First-principles data

[optB86b-vdW] Ba4 Cu1 O6 Zn1 (space group No. 12): magnetic moment = 0.1 μ_B/atom
[HISS] Fe3 Ga1 Si2 (space group No. 123): calculated VBM–CBM gap = 0.0 eV
[PBEsol] Cs1 Rb1 Sc2 Se4 (space group No. 187): static dielectric constant ε0 = 15
[vdW-DF] LaAu5 (space group P4/mmm): N(E) within ~0.2 eV of EF = 0.366 states/eV per atom
[N12] Al1 As1 In2 P2 (space group No. 156), -0.5% biaxial strain in the (0001) plane: strain energy per atom = 0.613 meV/atom, avg. in-plane stress (+ = tension) = -0.784 GPa
[MACE-MPA-0+D3(BJ) (machine-learned potential)] 1T-HfSe2, +3% shear strain between [1-100] and [0001]: min. optical phonon freq. at Γ (imag. as negative) = 121.0 cm⁻¹
[r2SCAN] Al1 Co1 Cu1 Ir1 (space group No. 216): N(E) within ~0.2 eV of EF = 0.561 states/eV per atom, ⟨vF⟩ = 4.666 10⁵ m/s, spin polarization near EF = -51.46 %, largest on-site spin moment = 1.568 Bohr magnetons
[r2SCAN] Ba1 Pd2 Sn2 (space group No. 12), +2.4% uniaxial strain along [100]: min. optical phonon freq. at Γ (imag. as negative) = 52.96 cm⁻¹
[HSE06] Cu3Au-type Mn3Ge, +1.2% uniaxial strain along [001] (remark: doubtful; without LO-TO splitting): highest-frequency Γ mode without LO–TO splitting = 225 cm⁻¹
[r2SCAN+rVV10] Ba1 Ca1 Fe1 O5 Sr1 (space group No. 44): N(E) within ~0.4 eV of EF = 0.308 states/eV per atom, spin polarization near EF = -27.22 %, largest on-site spin moment = 2.536 Bohr magnetons
[r2SCAN] Sc5RuAl4 (space group P4/mmm): mean atomic volume = 19 Å³/atom
[SevenNet-l3i5 (machine-learned potential)] Co1 Ge1 Ta1 (space group No. 129), -0.75% uniaxial strain along [001]: strain energy per atom = 0.380 meV/atom, σ_uniaxial (tensile > 0) = -1.160 GPa
[r2SCAN] Cu1 Hf4 Li1 (space group No. 65) (remark: without LO-TO splitting): highest-frequency Γ mode without LO–TO splitting = 435 cm⁻¹
[r2SCAN] Ag2 Br3 Cs1 (space group No. 71): min. optical phonon freq. at Γ (imag. as negative) = 25.29 cm⁻¹
[LDA] Pd2 Sb1 Ti1 (space group No. 123): mean atomic volume = 16 Å³/atom
[PBEsol] Pt3In2Te2 (space group R-3m): mean atomic volume = 21 Å³/atom
[PBEsol+DMFT] V2MnFeRu4 (space group I4/mmm): largest persistent d-electron local moment in the paramagnet = 3.298 Bohr magnetons, largest instantaneous d-shell magnetic moment = 3.534 Bohr magnetons
[PBEsol] Ca1 Ga1 Ir1 Si1 (space group No. 160): Debye temperature from elastic constants = 304.1 K
[PBEsol] Mg2 S1 Se2 Te3 Zn4 (space group No. 6) (remark: doubtful): hole effective mass (harmonic mean over directions) = 0.270 m_0
[LDA] Cr1 F6 Ge1 In1 (space group No. 143), -0.75% uniaxial strain along [11-20]: magnetic moment = 0.3 μ_B/atom
[LDA] As4 Ga3 In2 Sb1 (space group No. 8): formation energy from the elements = -0.2 eV/atom
[r2SCAN] Cd4 Mg2 S1 Se1 Te4 (space group No. 8): hole effective mass (harmonic mean over directions) = 0.291 m_0, maximum zone-centre vibrational frequency of the computational cell = 265.8 cm⁻¹, ΔH_mix relative to MgCd2STe2 (P3m1) and MgCd2SeTe2 (P3m1) = -0.732 meV/atom
[r2SCAN] At2 Cs1 K1 Se6 (space group No. 146): mean atomic volume = 49 Å³/atom
[r2SCAN] Ga3 In3 P4 Sb2 (space group No. 8), -0.8% biaxial strain in the (001) plane: strain energy per atom = 1.232 meV/atom, avg. in-plane stress (+ = tension) = -0.978 GPa
[r2SCAN] TiGe2 (space group I4/mmm), on the lattice of MoGe2: N(E) within ~0.2 eV of EF = 0.800 states/eV per atom, ⟨vF⟩ = 4.709 10⁵ m/s
[PBEsol] Cu1 In1 Te2 (space group No. 160): N(E) within ~0.2 eV of EF = 0.135 states/eV per atom, energy difference ΔE with respect to the I-42d phase = 43.56 meV/atom
[HISS] C1 Cd1 N2 (space group No. 119): mean atomic volume = 17 Å³/atom [measured: C1 Cd1 N2 (R-3m): volume = 13.10 Å³/atom (diffraction)]
[PBEsol] Ag2 Cs1 K1 O4 (space group No. 5) (remark: doubtful): conduction-band effective mass = 1.75 m_0
[PBEsol] MgGa2SnO6 (space group R3): conduction-band effective mass = 0.24 m_0
[PBEsol] Cr1 Ge2 (space group No. 180): bulk modulus = 162 GPa
[HSE06] Au1 Cl3 Cs1 K3 (space group No. 221), -1.5% biaxial strain in the (111) plane: calculated VBM–CBM gap = 4.5 eV
[PET-OMat-S (machine-learned potential)] Al1 Li1 Se4 Si1 (space group No. 82): mean atomic volume = 25 Å³/atom